{"compound": "PbGaAlTe4", "space_group": "P4/nbm", "method": "DFT (LDA)", "volume per atom [Å³/atom]": 30.4}
{"compound": "tetragonal AgCl4Cs5", "space_group": "No. 139", "system": "[001] axis strained uniaxially by -0.8%", "method": "PBEsol+D3(BJ)", "calculated energy band gap [eV]": 1.21}
{"compound": "hexagonal BaSn2", "space_group": "No. 194", "method": "DFT-r2SCAN", "crystal density [g/cm³]": 5.738, "avg. NN distance rNN [angstrom]": 3.135, "a [angstrom]": 4.685, "unit cell dimension c [angstrom]": 11.41, "avg. NN distance at the Sn site (10 neighbors) [angstrom]": 3.707}
{"compound": "orthorhombic CoIrRuTa", "space_group": "No. 47", "method": "LAK", "electronic density of states near the Fermi level (within about 0.2 eV) [states/eV per atom]": 0.740, "average Fermi velocity [10⁵ m/s]": 4.079}
{"compound": "orthorhombic NRu2", "space_group": "No. 58", "method": "DFT-r2SCAN", "crystal density [g/cm³]": 10.41, "avg. NN distance rNN [angstrom]": 1.968, "a [angstrom]": 4.952, "b lattice parameter [angstrom]": 4.971, "unit cell dimension c [angstrom]": 2.802, "avg. NN distance at the N site (6 neighbors) [angstrom]": 2.045}
{"compound": "tetragonal AlLiSe4Zn2", "space_group": "No. 82", "method": "DFT-HSE06", "calculated energy band gap [eV]": 3.06}
{"compound": "Ba2LaRuO6", "space_group": "R-3", "system": "+1.5% biaxial strain in the (0001) plane", "method": "SevenNet-0 (machine-learned potential)", "remark": "not the ground state", "softest optical mode frequency at q = 0 (negative if unstable) [cm⁻¹]": 63.15}
{"compound": "HfO2", "space_group": "P42/nmc", "method": "DFT-PBEsol", "remark": "without LO-TO splitting", "highest optical phonon frequency at Γ [cm⁻¹]": 665, "measured": "HfO2 (P21/c): highest zone-centre phonon 773 cm⁻¹ (Raman scattering)"}
{"compound": "cubic Si", "space_group": "No. 206", "system": "(110) in-plane biaxial strain of +1.5%, no out-of-plane cell relaxation", "method": "SCC-DFTB (tight binding)", "energy relative to the unstrained structure [meV per atom]": 5.961, "mean in-plane stress σ∥ (positive = tensile) [GPa]": 3.349}
{"compound": "trigonal Al2GeO6Zr", "space_group": "No. 164", "method": "MACE-MPA-0 (machine-learned potential)", "remark": "doubtful: it relaxed to a cell whose proportions differ from the given one's by over 8%", "heat of formation [eV atom⁻¹]": -2.63}
{"compound": "cubic AgBa2Sb", "space_group": "No. 225", "system": "cell parameters taken from Ca2AgSb", "method": "DFT-PBEsol", "calculated energy band gap [eV]": 0.00}
{"compound": "trigonal BaHfO8P2", "space_group": "No. 164", "system": "(0001) plane strained biaxially by -1.5%", "method": "DFT-r2SCAN", "a [angstrom]": 5.184, "unit cell dimension c [angstrom]": 7.608, "crystal density [g/cm³]": 4.743, "avg. NN distance rNN [angstrom]": 1.684, "shortest P–X distance (X in the first shell) [angstrom]": 1.505, "distance from P to its farthest first-shell neighbor [angstrom]": 1.536}
{"compound": "K3ZnF6", "space_group": "P-1", "system": "+3% biaxial strain in the (001) plane, other dimensions held", "method": "r²SCAN+D3(BJ)", "remark": "doubtful: a missing or small moment may come from starting with too little spin, or none", "electronic density of states near the Fermi level (within about 0.2 eV) [states/eV per atom]": 1.029}
{"compound": "monoclinic Au6CoFe2Zr3", "space_group": "No. 12", "method": "DFT-r2SCAN", "heat of formation [eV atom⁻¹]": -0.06}
{"compound": "BaZn2AgGa", "space_group": "I4mm", "method": "HSEsol", "volume per atom [Å³/atom]": 22.2}
{"compound": "orthorhombic Cu2GeS3", "space_group": "No. 44", "system": "[010] axis strained uniaxially by -1.5%", "method": "DFT-r2SCAN", "softest optical mode frequency at q = 0 (negative if unstable) [cm⁻¹]": 68.25}